Simulation summary

compound & space group & experiment & theory & incompressibility [GPa] \\
\hline
K4BaGe3O9 & C2 & - & r2SCAN & 50 \\
Zr3Se & I-4 & - & r2SCAN & 117 \\
CuAuGe & P4/nmm & - & r2SCAN & 113 \\
Y8GeP3Se4 & R-3m & - & r2SCAN & 82 \\
Ca2Pd3Ag & R-3m & - & r2SCAN & 94 \\
YRhPt & Imma & - & r2SCAN & 174 \\
Hf2Se3 & Cc & - & r2SCAN & 75 \\
MgPtTe2 & Immm & - & r2SCAN+rVV10 & 30 \\
VO2F & Cc & - & r2SCAN & 29 \\
TaNiRuIr & Pmmm & - & r2SCAN & 296 \\
Mo5N6 & P63/mcm & - & r2SCAN & 323 \\
Cr5MnSi2 & P-4m2 & - & r2SCAN & 133 \\
MoBr3 & P63/mcm & - & r2SCAN+U+rVV10 & 14 \\
Sr2CaSn9 & P4/mmm & - & r2SCAN & 46 \\
CaLa2NbO6 & R-3 & - & r2SCAN & 117 \\
PuPO4 & P21/c & - & r2SCAN & 119 \\
Sr2NiPdO5 & Cmc21 & - & r2SCAN+U & 85 \\
Ni2CoSe4 & C2/m & - & r2SCAN & 84 \\
ScAlSe3 & Pnma & - & r2SCAN+rVV10 & 35 \\
Nb3Ru & P4/mmm & - & r2SCAN & 215 \\
ordered Mg0.5Cd0.5Se0.5S0.5 & P3m1 & - & r2SCAN+rVV10 & 57 \\
Mg2RhAl3 & R-3m & - & r2SCAN & 101 \\
Co4Nb2O9 & P-3c1 & bulk modulus 158.2 GPa (equation-of-state fit to high-pressure cell volumes) & r2SCAN+U & 174 \\
Yb2O2S & P-3m1 & - & r2SCAN & 127 \\
Zr2Pd2AlSb & I-42d & - & r2SCAN & 128 \\
EuNbO4 & C2/c & - & r2SCAN & 136 \\
chalcopyrite ZnSnAs2 & I-42d & - & r2SCAN+rVV10 & 65 \\
HfTi2As & Cmcm & - & r2SCAN & 139 \\
AgCuS & Pnma & - & r2SCAN & 48 \\
Ba8Pt4Sc3O18 & Pm-3m & - & r2SCAN & 114 \\
La2Pd6GeB & R-3m & - & r2SCAN & 123 \\
Hf3GaC2 & P63/mmc & - & r2SCAN & 169 \\